Calculated properties

Compound	Space group	Case	Functional	V/N [A^3/atom]	experiment
ordered W0.5Mo0.5Se2	P-6m2, No. 187	+1% biaxial strain in the (0001) plane	SevenNet-l3i5+D3(BJ) (machine-learned potential)	20	-
TlBiS2	R-3m, No. 166	-	PET-OMat-S (machine-learned potential)	28	volume = 26.59 Å³/atom (295 K, diffraction)
ordered InTe0.5S0.5	R-3m, No. 166	-	PBE	27	-
CaF2	Fm-3m, No. 225	-	LDA	13	volume = 13.50 Å³/atom (100 K, diffraction)
Au2In	Amm2, No. 38	-	PET-MAD-S 1.6 (machine-learned potential)	20	-
SnS	Pnma	-1% uniaxial strain along [001]	PBEsol	23	unstrained SnS (Pnma): volume = 24.54 Å³/atom (diffraction)
PdPtSbPb	P3m1	-	PBE	22	-
AlVRe2	F-43m, No. 216	+1.5% uniaxial strain along [001]	CHGNet 0.3.0 (machine-learned potential)	14	-
Al2O3	R3m, No. 160	-	PET-MAD-S 1.6 (machine-learned potential)	9	Al2O3 (R-3c): volume = 8.47 Å³/atom (diffraction)
ScYN2	P4/mmm, No. 123	-	PET-OMat-S (machine-learned potential)	13	-
BaSrHfTiO6	F-43m	-	WC	13	-
wolframite-type FeWO4	-	+0.8% uniaxial strain along [001]	PET-OMat-S (machine-learned potential)	12	unstrained FeWO4 (P2/c): volume = 11.13 Å³/atom (diffraction)